DFT results

Q: What does GGA-PBEsol give for Hf₂N₂O [C2/c, no. 15] (-3% biaxial strain in (001), no Poisson relaxation)?
A: The calculated band gap E_g is 1.98 eV.

Q: What does GW (G₀W₀@PBE) give for ordered In₀.₅Ga₀.₅Te [P6̄m2, no. 187] (remark: doubtful: the step to a band edge, which was taken from another method's bands, may not hold here)?
A: The calculated band gap E_g is 0.78 eV.

Q: What does HSE06 give for a sheet of SnMoS₄?
A: The calculated band gap E_g is 0.00 eV.

Q: What does GGA-PBEsol give for Rb₂AuGaBr₆ [Fm3̄m, no. 225]?
A: The calculated band gap E_g is 0.00 eV.

Q: What does PW91 give for AgCu₂Sn [F4̄3m, no. 216] (pressurized to 8 GPa)?
A: The calculated band gap E_g is 0.00 eV.

Q: What does HSE06@PBE give for ordered GaSe₀.₅S₀.₅ [P3m1, no. 156] (P3m1 ordered phase, 17% dissimilar pairs)?
A: The calculated band gap E_g is 1.78 eV.

Q: What does r²SCAN give for LiAg₃O₂ [Ibam, no. 72] (biaxially strained by +2.25% in the (001) plane)?
A: The calculated band gap E_g is 1.01 eV.

Task: estimate the GGA-PBE result for TiGeSe₄ [P2/m, no. 10] (at the lattice parameters of TiSnSe₄).
Answer: calculated band gap E_g 0.00 eV

Task: estimate the r²SCAN result for ScCu₂InO₄ [C2/m, no. 12].
Answer: calculated band gap E_g 1.50 eV

Task: estimate the HSE06 result for 2H-InAs.
Answer: calculated band gap E_g 0.48 eV
Measurements on InAs (wurtzite, P63mc) find a band gap of 0.44 eV (nanostructure, 300 K, polarized photocurrent spectroscopy).

Task: estimate the LDA result for a sheet of ordered PbS₀.₅Se₀.₅ (isotropic in-plane strain of +1%).
Answer: calculated band gap E_g 1.26 eV

Q: What does LDA give for SnSi₂O₆ [C2, no. 5] (biaxially strained by -2.4% in the (010) plane)?
A: The calculated band gap E_g is 3.15 eV.

Q: What does PBE+D2 give for ordered Ge₀.₂₅Si₀.₇₅O₂ [Pmmm, no. 47] (pressurized to 5 GPa)?
A: The calculated band gap E_g is 4.15 eV.

Task: estimate the PW91 result for Ir2GeSi [Pmn21].
Answer: calculated band gap E_g 0.00 eV

Task: estimate the LDA result for K₄PCl [R3̄m, no. 166] (remark: doubtful: it relaxed to a cell whose proportions differ from the given one's by over 8%).
Answer: calculated band gap E_g 0.00 eV

Q: What does LDA give for ordered InP₀.₃₇₅As₀.₂₅Sb₀.₃₇₅ [Pm, no. 6] (biaxially strained by +3% in the (100) plane) (remark: doubtful: the gap is so narrow that the bands may be crossed or inverted)?
A: The calculated band gap E_g is 0.03 eV.

Q: What does GGA-PBEsol give for AuCuPd [P2/m] (+2.4% shear strain between [100] and [010])?
A: The calculated band gap E_g is 0.00 eV.

Task: estimate the HSE06@PBE result for a sheet of BiSbS₃.
Answer: calculated band gap E_g 1.41 eV

Task: estimate the GW (G₀W₀@PBE) result for LiInO₂ [R3̄m, no. 166] (+1.5% [0001] uniaxial strain).
Answer: calculated band gap E_g 3.90 eV
As measured, unstrained LiInO2 (tetragonal, I41/amd) has a band gap of 4.0 eV (powder, UV-vis diffuse reflectance).

Q: What does LAK give for RuCuAl [P3m1, no. 156] (pressurized to 9 GPa)?
A: The calculated band gap E_g is 0.00 eV.

Task: estimate the LDA result for WReS₄ [P2₁/m, no. 11].
Answer: calculated band gap E_g 0.00 eV

Task: estimate the HSE06 result for ordered In₀.₂₅Ga₀.₂₅Al₀.₅Sb [P3m1, no. 156] (biaxially strained by -3% in the (0001) plane).
Answer: calculated band gap E_g 0.73 eV

Task: estimate the LDA result for Fe₂HfO₄ [Fd3̄m, no. 227].
Answer: calculated band gap E_g 0.00 eV

Task: estimate the B3LYP result for BiSbSTe₂ [Pm, no. 6].
Answer: calculated band gap E_g 1.05 eV